First-principles data

With rev-vdW-DF2, we obtain for bromine (Br) (Cmce) a cell volume per atom of 30.2 Å3/atom. When it is measured, the volume is 32.99 Å³/atom (170 K, diffraction).